Calculated properties

RbMgP (P4/nmm)
functional: hybrid DFT (HSE06)
theoretical band gap: 2.39 eV

Cs2FeSbSe4 (P-1)
functional: r2SCAN+rVV10
largest atomic moment: 3.46 μB
magnetisation: 0.00 T
lead of parallel spins over the best other order: -304 meV per magnetic atom

La2InSn2 (Immm)
functional: DFT (r2SCAN)
volume: 30.6 Å³/atom

cobalt metaborate (Pc)
functional: r2SCAN+U
theoretical least direct gap: 3.88 eV

Y3GaC (Pm-3m)
functional: DFT (r2SCAN)
volume: 22.9 Å³/atom

Lu11Ag9F42 (P4/m)
functional: hybrid DFT (HSE06)
formation energy: -3.22 eV/atom

Ba3MgTa2O9 (P-3m1)
functional: DFT (r2SCAN)
formation energy: -3.31 eV/atom

Co2AsO3(AsO4) (R3), no spin
functional: r2SCAN+U
density: 4.63 g/cm³

ThFe4P12 (Im-3)
functional: DFT (r2SCAN)
shear modulus: 150.6 GPa
Young's modulus: 349 GPa

MgTi3N (Pm-3m)
functional: DFT (r2SCAN)
volume: 14.6 Å³/atom

4H-InP (P63mc)
functional: DFT (r2SCAN)
shear modulus: 34 GPa
Young's modulus: 88 GPa
measured: InP (F-43m): shear modulus = 34 GPa, Young's modulus = 86 GPa

ReNF (Pnma)
functional: DFT (r2SCAN)
volume: 12.2 Å³/atom

Ca3N2 (R-3c), gap: G0W0, wavelength: 589, thickness: 500
functional: r2SCAN with independent particles and G0W0's gap, at long wavelengths
long-wave refractive index by independent particles: 2.37
long-wave birefringence by independent particles: 0.203

K2BiCl6 (P21/c)
functional: DFT (r2SCAN)
density: 3.01 g/cm³
cohesive energy: 2.84 eV/atom

CsNiO2 (C2/c)
functional: r2SCAN+U
largest atomic moment: 0.80 μB
magnetisation: 0.00 T
lead of parallel spins over the best other order: -1 meV per magnetic atom

Ca2AuN (Cmcm)
functional: r2SCAN+rVV10
formation energy: -0.93 eV/atom

KBaRe2O6 (Fm-3m)
functional: DFT (r2SCAN)
formation energy: -2.09 eV/atom

KTlO2 (I-42d)
functional: DFT (r2SCAN)
magnetic moment: 0.00 μB/atom

silver(II) oxide (P42/mmc)
functional: isotropic Eliashberg theory in PBEsol
superconducting temperature by isotropic Eliashberg theory: 6.1 K

Sr3CrIr2O9 (P4/mmm), double counting: following, kelvin: 600
functional: PBEsol+DMFT at 600 K, paramagnetic
paramagnet's gap by DMFT: 0.0 eV
paramagnet's largest lasting local moment along one axis by DMFT: 2.8 μB
largest instantaneous local moment along one axis by DMFT: 2.99 μB

Fe3VO6 (P-1)
functional: DFT-PBEsol
largest atomic moment: 3.02 μB
magnetisation: 0.49 T
size of the spin polarisation at Fermi level: 12 %
lead of parallel spins over the best other order: -283 meV per magnetic atom

KCdBr3 (R3c)
functional: DFT (r2SCAN)
formation energy: -1.41 eV/atom

K5V10O4F17 (Cmmm)
functional: r2SCAN+U
density: 3.76 g/cm³
energy above competing phases: 122 meV/atom

K2FeO(PO4) (P21)
functional: r2SCAN+U
magnetic moment: 0.00 μB/atom

Sc3VH11 (P4/mmm)
functional: DFT (r2SCAN)
magnetic moment: 0.00 μB/atom

LiRuO3 (R-3)
functional: DFT (r2SCAN)
theoretical least direct gap: 0.72 eV

Ba3Sc4O9 (R-3)
functional: DFT (r2SCAN)
formation energy: -3.53 eV/atom

LiMn2F5 (Cmcm)
functional: PBEsol+DMFT at 600 K
magnetic ions' share of the states at the poorer edge of the gap by DMFT, taken as 0 if there is no gap or a wide band sets it: 0.0 %
mean lasting moment of the Mn atoms by DMFT: 4.9 μB

Ca2BC2N2(CN) (P1)
functional: r2SCAN+rVV10
theoretical least direct gap: 1.29 eV

Mn3InB (Pm-3m)
functional: a learned potential, on a structure that the potential relaxed and DFT didn't
volume by a learned potential, on a structure that it relaxed and DFT didn't: 13.84 Å³ per atom
formation energy by a learned potential, on a structure that it relaxed and DFT didn't: -0.060 eV per atom
energy above rivals by a learned potential, on a structure that it relaxed and DFT didn't: 137 meV per atom

Zn(OH)2·3H2O (Cc)
functional: r2SCAN+rVV10
formation energy: -1.13 eV/atom

calcium magnesium nitride (P-3m1), start: r²SCAN
functional: G0W0 from r2SCAN
least direct gap by G0W0 from r2SCAN: 3.77 eV
excess of the least direct gap over the band gap by G0W0 from r2SCAN: 0.00 eV
measured: band gap = 3.2 eV (trigonal P-3m1, powder, 300 K, diffuse reflectance)